* C₅Pb₂Si₅Sn₂ (R3m, #160): PBEsol calculated bandgap energy 0.0 eV
* Hg₂MgN₄W (I-42m, #121): PET-MAD-S 1.6 (machine-learned potential) V/N 15 A^3/atom
* gamma-H₂Mg, -1.6% uniaxial strain along [010]: vdW-DF-cx hole conductivity effective mass (directional harmonic mean) 1.112 m_e
* Kr (P6₃/mmc, #194): LDA calculated bandgap energy 6.8 eV [measured: Kr (solid, Fm-3m): band gap = 11.7 eV (from Wannier series limit, n=2 and 3 lines, optical exciton series)]
* Al₃Co₂Mn (I4/mmm, #139): revTPSS calculated bandgap energy 0.0 eV
* HgIn₄Sb₄Se (R3m, #160): SOGGA heat of formation -0.1 eV atom⁻¹
* Al₅Rh₂Ta (Cm, #8): r2SCAN V/N 15 A^3/atom
* Cd₂Pb₃Se₅ (R-3m, #166): r2SCAN calculated bandgap energy 0.6 eV
* O₂Si (P2₁/c, #14), -3% biaxial strain in the (001) plane: SevenNet-0+D3(BJ) (machine-learned potential) (remark: doubtful) V/N 15 A^3/atom [measured: unstrained O2Si (P3221): volume = 12.55 Å³/atom (diffraction)]
* Pd₂Sn₂Y (I4/mmm, #139): r2SCAN density of states within about 0.2 eV of the Fermi energy 0.485 states/eV per atom
* CuF₆La (R-3m, #166): PBEsol+SOC (remark: doubtful) hole conductivity effective mass (directional harmonic mean) 1.504 m_e
* ordered PtSe₁.₂Te₀.₈ (P-3m1, #164), +1.5% uniaxial strain along [1-100]: rVV10 density of states within about 0.4 eV of the Fermi energy 0.394 states/eV per atom, elastic strain energy 1.670 meV/atom, uniaxial tensile stress (negative in compression) 1.555 GPa
* B₂BaF₈ (P-3m1, #164): HSE06 calculated bandgap energy 10.0 eV
* AlGa₂Hf (P4/mmm, #123): r2SCAN density of states within about 0.2 eV of the Fermi energy 0.403 states/eV per atom, avg. Fermi velocity v_F 8.129 10⁵ m/s, VRH shear modulus G 42.21 GPa, aggregate Young's modulus Y (VRH) 112.3 GPa, second-order elastic constant C11 144.2 GPa, second-order elastic constant C12 92.50 GPa
* AgCMnSc₂ (P4/mmm, #123): PBEsol V/N 15 A^3/atom
* Ag2HgGeS2Te2 (C2): r2SCAN energy per atom referenced to the Fmm2 atomic arrangement -7.599 meV/atom
* CoNb (P2/m, #10): MACE-MPA-0 (machine-learned potential) V/N 14 A^3/atom
* C₁₀H₁₀FeN₄O₁₀ (P-1, #2), at 1.5 GPa: r2SCAN+rVV10 conduction-band effective mass 3.26 m_e
* F₆TiY (Fm-3m, #225), +1% biaxial strain in the (110) plane, other dimensions held: r2SCAN maximum atom-resolved spin moment 0.906 μB
* YScAu2Cd2 (P4/mmm), -1.5% biaxial strain in the (110) plane: SCAN density of states within about 0.2 eV of the Fermi energy 0.423 states/eV per atom
* ordered Mo₁.₅W₁.₅Si (R32, #155), +2% biaxial strain in the (0001) plane: r2SCAN (0001) out-of-plane strain -1.670 %
* C₂HfSi (P6₃mc, #186): PET-OMat-S (machine-learned potential) (remark: without LO-TO splitting) highest phonon wavenumber at q = 0 (without LO–TO splitting) 790 cm⁻¹
* Al₅Cu₂Ta (I4/mmm, #139): r2SCAN second-order elastic constant C33 134.3 GPa, second-order elastic constant C44 98.87 GPa, Hill-averaged Poisson ratio 0.311, speed of sound (longitudinal, polycrystalline) 5.729 km/s, polycrystalline transverse sound velocity 3.003 km/s, elastic-constant Debye temperature T_D 411.2 K
* TaVO4 (Pmc21): PBEsol speed of sound (longitudinal, polycrystalline) 4.566 km/s, polycrystalline transverse sound velocity 2.441 km/s, elastic-constant Debye temperature T_D 354.9 K
* NiPdZr₄ (I422, #97): EAM (force field) (remark: without LO-TO splitting) highest phonon wavenumber at q = 0 (without LO–TO splitting) 253 cm⁻¹
* ordered NaIn₀.₅Ga₀.₅Se₂ (I-4, #82): PET-OMAD-S+D3(BJ) (machine-learned potential) (remark: doubtful: it relaxed to a cell whose proportions differ from the given one's by over 8%) heat of formation -0.8 eV atom⁻¹
* Zr3PtS6Se2 (P3m1), -1.5% biaxial strain in the (0001) plane: r2SCAN+D3(BJ) V/N 22 A^3/atom
* Ag₃Mn₃S₈V (R-3m, #166): r2SCAN density of states within about 0.4 eV of the Fermi energy 0.325 states/eV per atom, DOS spin polarization near E_F 95.00 %, maximum atom-resolved spin moment 3.682 μB
* NbReSe₂Te₂ (P-6m2, #187): rev-vdW-DF2 theoretical density 8.149 g/cm^3, mean nearest-neighbour distance 2.666 Å, lattice constant a 3.515 Å, c lattice constant 13.18 Å, ⟨d⟩ from the Nb site to its 6 NNs 2.784 Å
* Ta3TiC2Pb2 (P3m1): PBEsol+DMFT calculated bandgap energy 0.0 eV
* Ti5In3 (Cmmm): PBEsol bulk modulus B 111 GPa
* orthorhombic OPb, at 3 GPa: rev-vdW-DF2 hole conductivity effective mass (directional harmonic mean) 1.729 m_e